DFT results

vdW-DF-cx+U gives MnF₃ in C2/c (spins parallel) (remark: doubtful: it relaxed to a cell whose proportions differ from the given one's by over 8%) a mean atomic volume of 12 Å3/atom. When MnF3 (C2/c) is measured, the volume is 12.55 Å³/atom (diffraction).
HSE06 gives In₂Ga₂PAs₃ in Cmm2 (P1 order with 67% unlike pairs) a mean atomic volume of 25 Å3/atom.
r2SCAN gives Sc₄Bi₃Se in Cmmm (at 4.5 GPa) a mean atomic volume of 24 Å3/atom.
PBEsol predicts that Sn₅STe₄ in R3m (+3% biaxial strain in the (11-20) plane) has a mean atomic volume of 31 Å3/atom.
r2SCAN gives Sn₂NbTe₄ in C2/m a mean atomic volume of 32 Å3/atom.
PET-MAD-S 1.6 (machine-learned potential) gives ScRhIn5 in P4/mmm (-0.5% uniaxial strain along [100]) a mean atomic volume of 22 Å3/atom.
r²SCAN+rVV10 predicts that GaSbSe in Cm has a mean atomic volume of 29 Å3/atom.
r2SCAN predicts that RbCuMnTe₂ in I-4m2 (+2.4% uniaxial strain along [001]) has a mean atomic volume of 30 Å3/atom.
PBEsol gives Pt₅CuP in P4/mmm (+1.5% biaxial strain in the (001) plane) a mean atomic volume of 15 Å3/atom.
PBE predicts that Ho₄Mn₄In₇ in I4/mmm has a mean atomic volume of 23 Å3/atom.
PBEsol predicts that Cr₃Pb₃STe₅ in Cm has a mean atomic volume of 26 Å3/atom.
PBEsol+D3(BJ) predicts that Na5InF8 in R-3m (started as C2/m) has a mean atomic volume of 15 Å3/atom.